compound, symmetry, case, functional, mean atomic volume [Å³ per atom], experiment
Fe-Co-Pt compound Fe2Co3Pt, "Cmmm, orthorhombic", -, PET-OMat-S (machine-learned potential), 12, -
GaInO3 (gallium indium oxide), "C2/m, monoclinic", at 2 gigapascals, PET-OMAD-S (machine-learned potential), 11, GaInO3 (P63/mmc) at ambient pressure: volume = 11.42 Å³/atom (diffraction)
TiNbCo4Al2, Pmm2, +1% uniaxial strain along [001], GGA-PBEsol, 13, -
TaNb2HfC3 (tantalum niobium hafnium carbide), "R3m, rhombohedral", -, MACE-MPA-0 (machine-learned potential), 13, -
NbMoS4 (niobium molybdenum sulfide), "P-6m2, hexagonal", -, GFN1-xTB (tight binding), 17, -
Ca4NSbBr2, I-4m2, -, GGA-PBEsol, 26, -
Sn2PbSi5 (tin lead silicide), "Pm, monoclinic", "biaxial ε∥ = +2.4%, (001) plane", GFN1-xTB (tight binding), 27, -
alpha-PbO2-type tin(IV) oxide, "Pbcn, orthorhombic", at 6 gigapascals, rigid-ion Morse (force field), 12, SnO2 (P42/mnm) at ambient pressure: volume = 11.92 Å³/atom (diffraction)
WP (tungsten monophosphide), "P-6m2, hexagonal", "biaxial ε∥ = +1.5%, (0001) plane", GGA-PBEsol, 15, unstrained WP (Pnma): volume = 14.39 Å³/atom (diffraction)
Pb2InTaO6 (lead indium tantalate), "I4/m, tetragonal", -, r²SCAN, 14, -
Ni3BP, Cmcm, -, GGA-PBE, 10, -
Mg2Cd4ZnS7, R-3m, -, GGA-PBE, 19, -
Pb2SnHf3O9, P4/mmm, -, GGA-PBEsol, 14, -
AgNbO3 (silver metaniobate), "Fd-3m, cubic", -, GGA-PBE, 15, "AgNbO3 (Pbcm): volume = 12.15 Å³/atom (292 K, diffraction)"
CdHgZnS3 (cadmium mercury zinc sulfide), "P3m1, trigonal", "biaxial ε∥ = -1%, (0001) plane", PBE+D3(BJ), 23, -
GaSbTe3, "Immm, orthorhombic", at 4 gigapascals, GGA-PBE, 28, -